Calculated properties

Crystal & Space group & System & experiment & Functional & Result \\
\hline
AlScGe & P$\bar{6}$2m & - & - & PET-OMat-S (machine-learned potential) & lowest Γ-point phonon frequency excluding acoustic modes (imaginary reported as negative) 84.90 cm-1 \\
Bi$_2$O$_2$Se & I4/mmm & under an applied pressure of 2.5 GPa & Bi2O2Se (I4/mmm) at ambient pressure: thermal conductivity 1 W/(m K) (polycrystal, 295 K, measured total); Bi2O2Se (I4/mmm) at ambient pressure: thermal conductivity 1.74 W/(m K) (single crystal, in the basal plane, 300 K, frequency-domain thermoreflectance), thermal conductivity 0.92 W/(m K) (single crystal, along c, 300 K, frequency-domain thermoreflectance) & DFT (PBEsol) & lowest Γ-point phonon frequency excluding acoustic modes (imaginary reported as negative) 71.11 cm-1; lattice thermal conductivity (κ$_{xx}$ + κ$_{yy}$ + κ$_{zz}$)/3 at 300 K 3.980 W m-1 K-1; phonon thermal conductivity κ$_{ph}$ in the plane normal to c at 300 K 4.828 W m-1 K-1; phonon thermal conductivity along the c-axis at 300 K 2.285 W m-1 K-1; Tr(κ$_L$)/3 at 300 K with zero isotopic mass variance 4.026 W m-1 K-1 \\
K$_3$H$_2$Br & P$\bar{3}$m1 & - & - & PBEsol+D3(BJ)-ATM & lowest Γ-point phonon frequency excluding acoustic modes (imaginary reported as negative) 67.23 cm-1; relative permittivity ε$_r$ (electronic contribution, averaged over directions) 2.836; long-wavelength refractive index n$_∞$ averaged over polarisation directions 1.684; birefringence (n$_e$ − n$_o$) 0.004 \\
2H delafossite AlAgO$_2$ & - & - & - & DFT (PBEsol) & lowest Γ-point phonon frequency excluding acoustic modes (imaginary reported as negative) 51.71 cm-1; lattice thermal conductivity (κ$_{xx}$ + κ$_{yy}$ + κ$_{zz}$)/3 at 300 K 41.29 W m-1 K-1; phonon thermal conductivity κ$_{ph}$ in the plane normal to c at 300 K 45.26 W m-1 K-1; Tr(κ$_L$)/3 at 300 K with zero isotopic mass variance 41.80 W m-1 K-1 \\